Simulation summary

A two-dimensional crystal of CdCl2 in R-3m (3 layers) was studied in HSE, where its computed bandgap energy equals 5.12 eV. Measurements on bulk CdCl2 (R-3m) find a band gap of 6.4 eV (single crystal, near-normal-incidence reflectance).
Within HSE06@PBE, the (001) surface of rutile HfO2 in P42/mnm (8.1 Å film) is found to have a computed bandgap energy of 4.75 eV. In the lab, bulk HfO2 (amorphous) shows a band gap of 5.7 eV (electron energy loss spectroscopy).